Formula & Space group & Case & Theory & Result & measured \\
\hline
CsOsF6 & R-3m & - & HSE06 & lattice constant a 8.153 angstrom; lattice parameter c 8.257 angstrom; mass per unit volume 4.582 g/cm^3; mean nearest-neighbor separation 2.045 angstrom; shortest F–neighbor distance in the first coordination shell 1.880 angstrom; distance from fluorine to the furthest atom in its first coordination sphere 1.880 angstrom & - \\
Tl$_3$SbS$_3$ & R3m & - & r²SCAN & lattice constant a 9.676 angstrom; lattice parameter c 7.511 angstrom; mass per unit volume 6.798 g/cm^3; mean nearest-neighbor separation 2.698 angstrom & a = 9.519, c = 7.364 Å (diffraction) \\
Sn$_3$S$_2$Se$_4$ & P-3m1 & - & r2SCAN+D3(BJ) & lattice constant a 3.770 angstrom; lattice parameter c 18.40 angstrom; mass per unit volume 5.397 g/cm^3; mean nearest-neighbor separation 2.655 angstrom & - \\
3R-molybdenum diselenide & - & - & HSE06+D3 & lattice constant a 3.266 angstrom; lattice parameter c 19.62 angstrom; mass per unit volume 6.980 g/cm^3; mean nearest-neighbor separation 2.506 angstrom; shortest Mo–neighbor distance in the first coordination shell 2.506 angstrom; distance from molybdenum to the furthest atom in its first coordination sphere 2.506 angstrom & a = 3.292, c = 19.392 Å (3-layer polytype, powder); MoSe2 (hexagonal, P63/mmc): density 6.9 g/cm³ (298 K) \\
NbCaNO$_2$ & P4mm & - & r²SCAN & lattice constant a 3.818 angstrom; lattice parameter c 4.707 angstrom; mass per unit volume 4.331 g/cm^3; mean nearest-neighbor separation 2.003 angstrom; mean nearest-neighbour (NN) distance of calcium for a coordination number of 8 2.625 angstrom & - \\
BiAgF$_4$ & I4$_1$/amd & - & r²SCAN & lattice constant a 5.708 angstrom; lattice parameter c 11.15 angstrom; mass per unit volume 7.183 g/cm^3; mean nearest-neighbor separation 2.404 angstrom & - \\
Zn$_2$CaSi$_2$ & I4/mmm & - & r²SCAN & lattice constant a 4.203 angstrom; lattice parameter c 10.12 angstrom; mass per unit volume 4.215 g/cm^3; mean nearest-neighbor separation 2.576 angstrom; shortest Ca–neighbor distance in the first coordination shell 3.194 angstrom; distance from calcium to the furthest atom in its first coordination sphere 3.290 angstrom & a = 4.173, c = 10.576 Å (single crystal, single-crystal X-ray diffraction) \\
beta-tungsten diphosphide & - & -2% equibiaxial strain in (100) & r²SCAN & lattice constant a 3.227 angstrom; lattice constant b 10.95 angstrom; lattice parameter c 4.891 angstrom; mass per unit volume 9.448 g/cm^3; mean nearest-neighbor separation 2.241 angstrom; shortest P–neighbor distance in the first coordination shell 2.132 angstrom & WP2 (orthorhombic Cmc2_1, Cmc21): a = 3.164, c = 4.98 Å (powder X-ray diffraction, on the paper's own axes); unstrained WP2 (MoP2 type, Cmc21): density 9.17 g/cm³ \\
PtCoSe$_4$ & P2/m & -3% uniaxial strain parallel to [010] & r2SCAN+rVV10 & lattice constant a 5.073 angstrom; lattice constant b 3.513 angstrom; lattice parameter c 6.361 angstrom; mass per unit volume 8.350 g/cm^3; mean nearest-neighbor separation 2.389 angstrom; shortest Co–neighbor distance in the first coordination shell 2.368 angstrom & - \\
GaAlMg$_3$O$_6$ & R3m & - & r²SCAN & lattice constant a 3.178 angstrom; lattice parameter c 40.70 angstrom; mass per unit volume 3.716 g/cm^3; mean nearest-neighbor separation 1.936 angstrom & - \\
ordered Sc$_2$Se$_{1.75}$S$_{1.25}$ & C2 & - & r²SCAN & lattice constant a 10.56 angstrom; lattice constant b 7.657 angstrom; lattice parameter c 12.51 angstrom; mass per unit volume 3.875 g/cm^3; mean nearest-neighbor separation 2.609 angstrom; angle β between the conventional lattice vectors a and c 114.6 degrees & - \\
MgZr3N & Pmmm & at 4 GPa & r²SCAN & lattice constant a 3.289 angstrom; lattice constant b 4.388 angstrom; lattice parameter c 6.391 angstrom; mass per unit volume 5.617 g/cm^3; mean nearest-neighbor separation 2.411 angstrom; shortest Zr–neighbor distance in the first coordination shell 2.194 angstrom & - \\
ordered PbSe$_{0.25}$Te$_{0.75}$ & P4/mmm & +1.5% equibiaxial strain in (110) & HSE06 & lattice constant a 4.583 angstrom; lattice parameter c 13.08 angstrom; mass per unit volume 7.804 g/cm^3; mean nearest-neighbor separation 3.191 angstrom; shortest Pb–neighbor distance in the first coordination shell 3.154 angstrom; distance from lead to the furthest atom in its first coordination sphere 3.384 angstrom & - \\
Mg2Cd2SeTe3 & Amm2 & - & r²SCAN & lattice constant a 4.525 angstrom; lattice constant b 9.062 angstrom; lattice parameter c 12.74 angstrom; mass per unit volume 4.673 g/cm^3; mean nearest-neighbor separation 2.715 angstrom & - \\
In$_2$MgSeS$_3$ & P1 & +2.4% uniaxial strain parallel to [100] & r²SCAN & lattice constant a 5.827 angstrom; lattice constant b 5.686 angstrom; lattice parameter c 6.875 angstrom; mass per unit volume 3.833 g/cm^3; mean nearest-neighbor separation 2.485 angstrom; shortest S–neighbor distance in the first coordination shell 2.462 angstrom & - \\
GaAl4N2P3 & I-4m2 & -1.2% biaxial strain in the (001) plane & r²SCAN & lattice constant a 3.534 angstrom; lattice parameter c 24.91 angstrom; mass per unit volume 3.186 g/cm^3; mean nearest-neighbor separation 2.112 angstrom; shortest Ga–neighbor distance in the first coordination shell 2.282 angstrom; distance from gallium to the furthest atom in its first coordination sphere 2.282 angstrom & - \\